intermetallic Ti$_2$W$_{10}$Al$_3$Cu (#42) was studied in DFT (r2SCAN), where its maximum first-shell Cu–neighbour separation r$_{max}$ equals 2.787 Å.
intermetallic Mg$_4$La$_2$AuAg (#38) ((010) biaxial strain, ε = +1.2%) was studied in DFT (PBEsol), where its mean atomic volume equals 24.4 A^3/atom.
Within GW (G0W0@HSE06), sodium aluminum selenide (NaAlSe$_2$) (#122) is found to have a calculated lowest direct band-gap energy E$_{dir}$ of 4.495 eV.
lead hafnate (#161) was studied in DFT (r2SCAN), where its mean atomic volume equals 14.1 A^3/atom. In the lab, PbHfO3 (Pbam) shows a volume of 14.10 Å³/atom (100 K, diffraction).
Within DFT (PBEsol), intermetallic TaTiRu$_2$ (#51) ((010) biaxial strain, ε = +1%) is found to have a mean atomic volume of 15.2 A^3/atom.
C$_2$Si$_3$ (#74) was studied in PET-MAD-S 1.6 (machine-learned potential), where its mean atomic volume equals 12.0 A^3/atom.
carbon monoxide (#225) was studied in optPBE-vdW, where its ΔE$_f$ equals 2.10 eV/atom.
cadmium zinc selenide (Cd$_4$ZnSe$_5$) (#166) was studied in DFT (r2SCAN), where its unit cell dimension a equals 3.966 Å, its c lattice constant equals 48.84 Å, its crystal density equals 6.813 g/cc and its mean NN distance equals 2.795 Å.
Within DFT (r2SCAN), orthorhombic perovskite bismuth indate (#33) ((100) biaxial strain, ε = +0.75%) is found to have a calculated energy band gap of 3.43 eV.
Within DFT (PBEsol), chalcopyrite silver aluminum sulfide (#122) ((100) biaxial strain, ε = -2%) is found to have a strain energy of 3.636 meV/atom and an average in-plane stress (tensile positive) of -1.341 GPa.
In$_6$PAs$_5$ (#21) ((100) biaxial strain, ε = +1%) was studied in SOGGA11, where its calculated energy band gap equals 0.00 eV.
Within r²SCAN+rVV10, C6H3Cl3 (C2/c) (-2.4% biaxial strain in the (001) plane) is found to have a mean atomic volume of 13.8 A^3/atom.
GeSi$_5$ (#13) was studied in Tersoff (force field), where its mean atomic volume equals 20.4 A^3/atom.
Within HSE06+D3, ZrTiSe2H2Br2 (R3m) (-0.75% biaxial strain in the (0001) plane) is found to have a lattice strain perpendicular to the (0001) planes of 0.253 %.
tungsten molybdenum nitride (W$_5$MoN$_6$) (#156) ((0001) biaxial strain, ε = -1%) was studied in DFT (PBEsol), where its mean atomic volume equals 11.4 A^3/atom.
intermetallic HfMn$_3$Mg$_8$ (#156) was studied in DFT (PBEsol), where its density of states within about 0.4 eV of the Fermi energy equals 0.771 states/eV per atom, its spin polarization near the Fermi level equals -53.55 % and its highest spin moment of any atom equals 3.844 Bohr magnetons.
Within DFT (PBEsol), niobium tungsten hafnium oxide (Nb$_2$WHfO$_8$) (#65) is found to have a softest optical mode frequency at q = 0 (negative if unstable) of 78.56 cm⁻¹.
Within BLYP, lanthanum palladium silicide (LaPdSi$_2$) (#63) is found to have a density of states within about 0.2 eV of the Fermi energy of 0.408 states/eV per atom.
Within DFT (PBEsol), intermetallic VPt$_3$ (#221) is found to have a density of states within about 0.2 eV of the Fermi energy of 1.069 states/eV per atom, a ⟨v$_F$⟩ of 2.501 10⁵ m/s, a spin polarization near the Fermi level of 74.00 %, a G$_{Hill}$ of 124.0 GPa, an isotropic Young's modulus in the Voigt–Reuss–Hill (VRH) scheme of 323.1 GPa and a C11 of 392.1 GPa.
Within DFT (r2SCAN), copper selenophosphate (#31) is found to have a maximum first-shell Cu–neighbour separation r$_{max}$ of 2.435 Å.
Ba3ScAl2O9 (P-3m1) (on the lattice of Ba3ScFe2O9) was studied in DFT (r2SCAN), where its density of states within about 0.4 eV of the Fermi energy equals 0.839 states/eV per atom.
Within hybrid DFT (HSE06), intermetallic UCuGa (#194) is found to have a mean atomic volume of 17.2 A^3/atom.
KRb₃Li₄Te₄ (P1̄, #2) was studied in DFT (PBEsol), where its mean atomic volume equals 30.9 A^3/atom.
Within DFT (LDA), BaFeSbO$_6$ (#149) (ferromagnetic) is found to have a highest spin moment of any atom of 2.351 Bohr magnetons.
Within hybrid DFT (HSE06), V$_4$GaC$_2$As (#187) is found to have a C33 of 343.2 GPa, a C44 of 179.7 GPa, a Poisson's ratio (Voigt–Reuss–Hill average) of 0.235, a polycrystalline P-wave velocity of 7.594 km/s, a polycrystalline transverse sound velocity of 4.470 km/s and an elastic-constant Debye temperature T$_D$ of 652.6 K.
Within DFT (r2SCAN), scandium aluminum nitride (Sc$_9$Al$_3$N$_2$) (#164) (at 4 GPa) (remark: doubtful: the average over energy may be far from the value at the Fermi level itself, and can even change the other way) is found to have a density of states within about 0.4 eV of the Fermi energy of 0.745 states/eV per atom.
intermetallic BaAu$_2$ (#191) was studied in DFT (PBEsol), where its bulk modulus B equals 54 GPa.
Sr2Lu2O5 (P4/mmm) was studied in DFT (PBEsol), where its softest optical mode frequency at q = 0 (negative if unstable) equals -84.35 cm⁻¹, its mean high-frequency relative permittivity equals 4.254, its directionally averaged long-wavelength refractive index equals 2.063 and its extraordinary minus ordinary refractive index equals 0.015.
Y3Ru2In (P4/mmm) (+2% uniaxial strain along [100]) was studied in DFT (PBEsol), where its density of states within about 0.2 eV of the Fermi energy equals 0.532 states/eV per atom, its strain energy equals 2.899 meV/atom and its applied uniaxial stress (σ > 0 for tension) equals 2.231 GPa.
Within PET-OMat-S (machine-learned potential), intermetallic Ta$_5$Rh$_4$Co (#123) (remark: without LO-TO splitting) is found to have a maximum zone-center phonon frequency (no LO-TO splitting) of 182 cm⁻¹.
Within PET-OMat-S (machine-learned potential), cesium rubidium tin iodide (CsRbSnI$_6$) (#131) is found to have a ΔE$_f$ of -1.03 eV/atom.
cobalt copper oxide (CoCuO$_4$) (#109) (at 8 GPa) was studied in DFT (PBEsol), where its unit cell dimension a equals 5.985 Å, its c lattice constant equals 5.802 Å, its crystal density equals 5.958 g/cc, its mean NN distance equals 1.817 Å, its shortest Cu nearest-neighbour distance equals 1.841 Å and its maximum first-shell Cu–neighbour separation r$_{max}$ equals 1.925 Å.